First-principles data

Within SCAN, Cr2O3 (R-3c) is found to have a calculated minimum direct band gap of 3.07 eV. Measurements on Cr2O3 (corundum, R-3c) find a smallest direct gap of 3.2 eV (film, 300 K, UV-Vis-IR absorption). LiClO4 (Pnma, #62) was studied in AM05, where its lattice parameter a equals 8.730 Å, its unit-cell parameter b equals 7.050 Å and its c equals 4.952 Å. Measurements on it find a = 8.657, b = 6.913, c = 4.832 Å (diffraction, on the paper's own axes). Within PBE+D3, Cs3Nb2AsSe11 (Cc) is found to have a volume of 30.8 Å3/atom. In the lab, it shows a volume of 31.08 Å³/atom (diffraction). α-Li3N (geometry optimized with r2SCAN) was studied in r2SCAN with independent particles and HSE06's gap, where absorption reaches 1 per μm (remark: by direct transitions alone, 0.25 eV above the indirect gap), where its calculated E_g^opt equals 2.25 eV. Experimentally, Li3N (P6/mmm) has a band gap of 2.2 eV (300 K).